Calculated properties

compound & space group & system & method & remark & static permittivity & measured \\
\hline
Bi1 Rb1 S1 Te1 & R3m, rhombohedral & - & PBEsol & - & 31.3 & - \\
Al4 As1 Ga1 N2 P4 & Cm, monoclinic & - & PBEsol & doubtful & 14.4 & - \\
KAuC2N2 & R-3m & - & PBEsol & - & 3.8 & - \\
Al1 Ba1 Ge1 H1 & P3m1, trigonal & +1.5% strain applied along the [0001] axis & PBEsol & doubtful & 20.3 & - \\
LiCdInSe3 & Cm & - & PBEsol & doubtful & 9.9 & - \\
BeSc2SiN4 & I-42m & - & PBEsol & - & 14.8 & - \\
4H-zinc monosulfide & - & +2% strain along the [0001] axis, no transverse cell relaxation & PBEsol & - & 9.2 & unstrained ZnS (F-43m): static permittivity 8.9 (300 K, oscillator fit to infrared reflectivity) \\
Al4 As4 Se1 Zn1 & R3m, rhombohedral & - & PBEsol & - & 11.4 & - \\
Fr2KAlCl6 & Fm-3m & - & PBEsol & - & 7.6 & - \\
Al2 As3 B1 & Imm2, orthorhombic & [001]–[100] shear strain: +1.5% & PBEsol & doubtful & 12.2 & - \\
Bi1 Na2 O4 Sb1 & C2, monoclinic & - & PBEsol & doubtful & 16.8 & - \\
Sr2AuSbO6 & C2/m & - & PBEsol & - & 13.6 & - \\